Simulation summary

* Ga<sub>5</sub>Sb<sub>3</sub>Te<sub>3</sub> (Pmm2), (010) facet, slab: large: the study of adsorption in HSE06 (starting from r2SCAN+rVV10's structures) ΔE_H* (HSE06) 0.11 eV
* AlC<sub>2</sub>Ta<sub>2</sub>Zr (P6<sub>3</sub>/mmc), (0001) facet, slab: large: r2SCAN meta-GGA hydrogen adsorption energy calculated with the r²SCAN functional -1.353 eV
* Cu<sub>3</sub>SeTe<sub>3</sub>V (R3m): r2SCAN+rVV10, without spin-orbit coupling, averaged at 300 K, over all directions ⟨m<sub>h</sub>*⟩ 0.46 mₑ
* F<sub>6</sub>Mn<sub>2</sub>Sr (P-31m): r2SCAN+U+rVV10 bulk modulus B 68 GPa
* CaPtSi<sub>2</sub> (Cmcm): r2SCAN meta-GGA formation energy -0.86 eV/atom
* GdNaO<sub>4</sub>Ti (Pbcm): HSE06 hybrid DFT calculated smallest direct gap 4.23 eV
* Ca<sub>15</sub>Cu<sub>16</sub>O<sub>32</sub>Zn (C2/m): r2SCAN+U D<sub>calc</sub> 4.90 g/cm^3, decomposition energy ΔE<sub>d</sub> (compound minus competing phases) 38 meV per atom
* F<sub>48</sub>In<sub>8</sub>P<sub>7</sub>Ru (P-1), (101) facet: r2SCAN meta-GGA specific surface energy 0.07 J m⁻²
* CuK<sub>2</sub>P (Cmcm): HSE06 hybrid DFT calculated smallest direct gap 1.99 eV
* Ba<sub>2</sub>BiLuO<sub>6</sub> (R-3): r2SCAN meta-GGA atomic volume 15.5 A^3/atom
* Br<sub>4</sub>GeMg (R-3m): r2SCAN+rVV10 bulk modulus B 20 GPa
* H<sub>4</sub>MgRb<sub>2</sub> (Pnma): r2SCAN meta-GGA D<sub>calc</sub> 2.31 g/cm^3, decomposition energy ΔE<sub>d</sub> (compound minus competing phases) 26 meV per atom, crystal binding energy relative to isolated atoms 2.09 eV/atom
* N<sub>8</sub>Si<sub>5</sub>Sr<sub>2</sub> (Pmn2<sub>1</sub>): HSE06 hybrid DFT calculated smallest direct gap 4.52 eV, calculated electronic band gap E<sub>g</sub> with SOC included 4.47 eV [experiment: optical gap 4.4 eV (approximate, reflection spectrum), optical gap 4.68 eV (at an unstated temperature, by diffuse reflection, on a powder)]
* bcc Mo: DFT-LDA rigidity modulus 129 GPa, E-modulus 338 GPa [experiment: shear modulus 121 GPa (bcc), Young's modulus 343 GPa (bcc)]
* Cl<sub>2</sub>HHo (P6<sub>3</sub>/mmc): r2SCAN+rVV10 D<sub>calc</sub> 5.15 g/cm^3, decomposition energy ΔE<sub>d</sub> (compound minus competing phases) -47 meV per atom
* RhTcTi<sub>2</sub> (Fm-3m): r2SCAN meta-GGA formation energy -0.81 eV/atom
* tetragonal Si<sub>3</sub>W<sub>5</sub>, (110) facet: r2SCAN meta-GGA WF 4.80 eV
* Os<sub>2</sub>Ru<sub>3</sub>Si<sub>4</sub>Zn (P4/mmm): r2SCAN meta-GGA bulk modulus B 261 GPa
* Ga<sub>15</sub>O<sub>32</sub>Zn<sub>8</sub>Zr (R-3m): r2SCANh calculated VBM–CBM gap 0.00 eV
* AgTe<sub>2</sub>Tm (P3m1): r2SCAN+rVV10 atomic volume 30.7 A^3/atom
* F<sub>48</sub>Se<sub>7</sub>W (R-3): HSE06+D3 formation energy -1.83 eV/atom
* N<sub>2</sub>Zn<sub>3</sub> (Ia-3): r2SCAN+rVV10 D<sub>calc</sub> 6.55 g/cm^3, crystal binding energy relative to isolated atoms 3.00 eV/atom [experiment: density 6.22 g/cm³ (cubic, 298 K)]
* double perovskite O<sub>6</sub>SbSr<sub>2</sub>Y: r2SCAN+U ΔSCF, scaled to measurement estimated lowest 4f→5d absorption energy of Ce³⁺ 2.90 eV
* IrPZr (Pnma): r2SCAN meta-GGA calculated VBM–CBM gap 0.00 eV
* AsSbSe<sub>3</sub> (Pnma): HSE06+D3 calculated VBM–CBM gap 0.86 eV
* CoFe<sub>4</sub> (I4/mmm), (110) facet: r2SCAN meta-GGA WF 4.92 eV
* LiGe3SbTe5 (R3m): the study of doping limits (r2SCAN, against HSE06's band edges) n-type doping limit below the CBM 1.036 eV, E<sub>F</sub> − E<sub>V</sub> at the p-type doping limit 0.26 eV
* alpha-NbO2 (I41/a), (100) surface: r2SCAN+rVV10 semilocal EA 3.78 eV, ionization potential (semilocal DFT) 4.48 eV
* rocksalt GeTe, (210) facet: r2SCAN meta-GGA (remark: perhaps lowered by a distortion) specific surface energy 0.23 J m⁻²
* N<sub>4</sub>Sc<sub>2</sub>Zr<sub>3</sub> (C2/m): r2SCAN+rVV10 net magnetic moment μ 0.00 μB/atom
* ordered Hf<sub>0.75</sub>Ti<sub>0.25</sub>N (R-3m), (01-18) facet: r2SCAN meta-GGA ΔE<sub>ads</sub> of undissociated H<sub>2</sub>O at the r²SCAN level -0.77 eV
* B<sub>3</sub>Re<sub>2</sub> (P6<sub>3</sub>/mmc), (10-12) facet: r2SCAN meta-GGA WF 4.85 eV